Computed values

Ca6GaN5 (P63/mcm), on the lattice of Sr6GaN5
functional: PBE
remark: doubtful
hole mass (harmonic mean over directions): 2.591 m_e

NaBiS₂ (No. 43)
functional: PBE+D3(BJ)
remark: doubtful
calculated smallest direct gap: 0.866 eV
measured: NaBiS2 (alloy, Fm-3m): band gap 1.4 eV (nanostructure, optical absorption)